## Cu2InGaO4 in C2/m, at 7.5 GPa
DFT (PBEsol) results
calculated VBM–CBM gap: 0.68 eV

## PbCdTe2 in Pmn21
PET-MAD-S 1.6 (machine-learned potential) results
bulk modulus K: 36 GPa

## germanium(II) selenide (GeSe), free-standing 2D crystal, ε = +4.8% along the shortest lattice translation, zero transverse strain
DFT (LDA) results
ΔE vs. the undeformed cell: 15.78 meV per atom
uniaxial stress (tension positive): 2.457 N/m

## PtCuAsS2 in Cmc21, +2.4% [010] uniaxial strain, lateral dimensions fixed
DFT (r2SCAN) results
ΔE vs. the undeformed cell: 5.619 meV per atom
longitudinal stress in uniaxial tension (+) or compression (−): 4.159 GPa

## NiFe in Cm, -1% biaxial strain in the (001) plane
MEAM (force field) results
volume: 11.4 Å³/atom
experiment: unstrained NiFe (P4/mmm): volume 11.49 Å³/atom (diffraction)

## CoCdB2 in Amm2, pressure: 2.5 GPa
DFT (PBEsol) results
first-shell Cd bond distance (max.): 2.968 angstrom
relative volume change: -1.763 %

## CrTiNbN3 in P3m1, ε_biax = -2% in the (0001) plane
DFT (PBE) results
volume: 9.5 Å³/atom

## NiSi2 in Fm-3m, -0.75% uniaxial strain along [110]
DFT (PBE) results
volume: 13.4 Å³/atom
experiment: unstrained NiSi2 (Fm-3m): volume 13.17 Å³/atom (diffraction)

## AlBCO, free-standing 2D crystal
DFT (LDA) results
remark: without LO-TO splitting
ω_max(Γ): 1051 cm⁻¹

## zinc metavanadate (ZnV2O6) in C2, ε_biax = +1.6% in the (001) plane
DFT (PBE) results
remark: doubtful: this method may have relaxed the cell to another structure than the given one
electron effective mass: 4.48 m₀

## marcasite-type RuSb2 in Pnnm
DFT (PBE) results
lowest optical phonon frequency at Γ (imaginary shown as negative): 82.83 cm⁻¹

## TiCrCSi in R3m, on the lattice of TiMoCSi
DFT (PBEsol) results
N(E) within ~0.2 eV of E_F: 0.898 states/eV per atom
average Fermi velocity: 2.398 10⁵ m/s

## V2OsP2 in Pnnm
DFT (PBE) results
formation energy per atom: -0.40 eV/atom

## CdZnTe2 in P3m1, ε_biax = +3% in the (0001) plane
PET-OMAD-S (machine-learned potential) results
lowest optical phonon frequency at Γ (imaginary shown as negative): 34.67 cm⁻¹

## KInOSe in Pmm2, uniaxially strained by -1.2% along [100]
MACE-MPA-0 (machine-learned potential) results
volume: 26.1 Å³/atom

## CsTe2Se6 in R-3m
DFT (r2SCAN) results
volume: 35.8 Å³/atom

## Al3Ti3C4 in P3m1, fixed Hf3Ti3C4 cell
DFT (PBEsol) results
avg. NN distance r_NN: 2.093 angstrom
d_avg (Al site to first-shell neighbours): 2.157 angstrom

## CdZnO2 in Cm, ε_biax = -1.5% in the (001) plane
DFT (PBE) results
volume: 14.4 Å³/atom

## Ba2TiSnO6 in Amm2, uniaxially strained by +1.6% along [100]
optB88-vdW results
hole effective mass (harmonic mean over directions): 1.161 m₀
ΔE vs. the undeformed cell: 2.103 meV per atom
longitudinal stress in uniaxial tension (+) or compression (−): 2.939 GPa

## HfZr3N4 in P-6m2
DFT (PBEsol) results
volume: 11.7 Å³/atom

## calcium dichloride (CaCl2), free-standing 2D crystal, strained +2.4% along both in-plane axes
revPBE+D3(BJ) results
VBM depth below vacuum: 8.04 eV

## Al4PAs3 in Cm
SevenNet-0 (machine-learned potential) results
VRH shear modulus G: 36.59 GPa
Hill Young's modulus E_H: 94.70 GPa
polycrystalline Poisson's ratio ν (Hill average): 0.294
Vickers hardness (empirical model): 5.525 GPa
polycrystalline longitudinal sound velocity: 6.153 km/s
aggregate shear-wave velocity V_S: 3.323 km/s

## rhombohedral barium titanium oxide in R3m, strained +1.5% in shear between [0001] and [11-20]
rigid-ion Morse (force field) results
remark: doubtful
ΔE vs. the undeformed cell: 0.683 meV per atom
tangential stress: 1.137 GPa

## Ca2BiTaO6 in I4/m
DFT (LDA) results
volume: 13.5 Å³/atom

## gamma-CuBr in F-43m, +1% biaxial strain in the (001) plane
rev-vdW-DF2 results
remark: without LO-TO splitting
ω_max(Γ): 130 cm⁻¹
experiment: unstrained CuBr (F-43m): highest zone-centre phonon 135 cm⁻¹ (77 K, inelastic neutron scattering)

## WMoSe3Te in P3m1
HSE06@PBE results
calculated VBM–CBM gap: 1.07 eV

## InScY4N6 in P-6m2
MACE-MPA-0 (machine-learned potential) results
remark: without LO-TO splitting
ω_max(Γ): 543 cm⁻¹

## 2H-tungsten(IV) selenide in P63/mmc, biaxially strained by -3.6% in the (0001) plane, cell otherwise fixed
PBE+D3(BJ) results
lowest optical phonon frequency at Γ (imaginary shown as negative): 31.59 cm⁻¹

## K2CdSiSe4 in I-4
DFT (LDA) results
remark: doubtful: it includes the strain energy of another functional's geometry
formation energy per atom: -0.81 eV/atom

## yttrium monoaluminate (YAlO3) in Imma, uniaxially strained by -0.75% along [100]
DFT (PBEsol) results
volume: 10.0 Å³/atom
experiment: unstrained YAlO3 (P63/mmc): volume 12.34 Å³/atom (diffraction)

## platinum digermanide (PtGe2) in Pnnm, ε_biax = -1% in the (100) plane
DFT (PBE) results
volume: 18.0 Å³/atom
experiment: unstrained PtGe2 (Pnnm): volume 17.39 Å³/atom (diffraction)

## CsSn2Cl5 in I4/mcm, +1% biaxial strain in the (001) plane
DFT (PBE) results
calculated direct gap E_g,dir: 3.161 eV